compound; symmetry; case; functional; remark; result; measured
trigonal TiSi2C3; P3m1; (0001) in-plane biaxial strain of -4.5%; WC; -; calculated VBM–CBM gap 0.7 eV; -
rhombohedral GeBiSbSe4; R3m; -; LDA; -; atomic volume 24 Å³/atom; -
trigonal Sn3C2Ge; P3m1; under 2 GPa; rVV10; doubtful; DOS near EF (about ±0.4 eV) 0.212 states/eV per atom; -
monoclinic CuGaSSe; Cc; (100) in-plane biaxial strain of -1.2%; PBE; -; atomic volume 21 Å³/atom; -
monoclinic LuScTa2Se8 (lutetium scandium tantalum selenide); Cm; (010) in-plane biaxial strain of +1.5%; PBE; -; atomic volume 28 Å³/atom; -
monoclinic Pd4SiGe3; Pm; under 5 GPa; PBEsol; -; calculated VBM–CBM gap 0.0 eV; -
monoclinic SbAlP2; Cm; -; PET-MAD-S 1.6 (machine-learned potential); -; ΔEf -0.2 eV per atom; -
VMoSe4; P-6m2; at 6 GPa; rev-vdW-DF2; -; "unit-cell parameter a 3.247 Å; cell length c 12.03 Å; density 6.997 g/cm3; nearest-neighbor distance averaged over all atoms 2.486 Å; mean distance between the vanadium site and the 6 closest atoms 2.456 Å"; -
cubic boron nitride; -; uniaxially strained by -1.5% along [111]; LDA; -; atomic volume 6 Å³/atom; unstrained BN (F-43m): volume = 5.91 Å³/atom (diffraction)
rhombohedral Sb; R-3m; at 2 GPa; r2SCAN+SOC; doubtful; DOS near EF (about ±0.2 eV) 0.091 states/eV per atom; -
TaNbCo4; P-6m2; no spin; PBE; -; atomic volume 13 Å³/atom; -
orthorhombic Zr-Ti-Mn compound ZrTiMn; Imma; -; PBE; -; DOS near EF (about ±0.2 eV) 0.948 states/eV per atom; -